Simulation summary

| Compound | Space group | Case | experiment | Theory | Volume [Å³ per atom] |
|---|---|---|---|---|---|
| lanthanum lutetium oxide | P$\bar{6}$m2 | - | - | r²SCAN | 20 |
| ordered Ge$_{0.25}$Si$_{0.75}$ | R$\bar{3}$ | under uniaxial strain of -0.5% in the [0001] direction | - | GGA-PBEsol | 19 |
| Hf$_{2}$IrNi$_{3}$ | R$\bar{3}$m | - | - | SOGGA11 | 15 |
| DyFe2O6 | P-31m, No. 162 | - | - | r²SCAN | 11 |
| dinickel silicide | P$\bar{6}$2m | - | Ni2Si (P63/mmc): volume 10.51 Å³/atom (diffraction) | AM05 | 11 |
| HgGa$_{2}$SnAs$_{4}$ | I$\bar{4}$2m | - | - | GGA-PBEsol | 25 |
| AsCu$_{3}$ | Pm$\bar{3}$m | 3 GPa | AsCu3 (P-3c1) at ambient pressure: volume 13.48 Å³/atom (diffraction) | PET-OMAD-S (machine-learned potential) | 12 |
| ScAl$_{4}$P$_{5}$ | I$\bar{4}$ | - | - | SevenNet-l3i5 (machine-learned potential) | 22 |
| Lu7InO12 | Pm | - | - | SevenNet-0 (machine-learned potential) | 12 |
| Cu$_{2}$HgGeS$_{2}$Te$_{2}$ | C2 | biaxial ε$_{∥}$ = -2%, (010) plane | - | HISS | 23 |
| AuAgIn2O4 | P-6m2 | at 4 GPa | - | PET-OMat-S (machine-learned potential) | 15 |
| CaAgAsO$_{4}$ | Cmcm | - | - | PET-OMat-S (machine-learned potential) | 14 |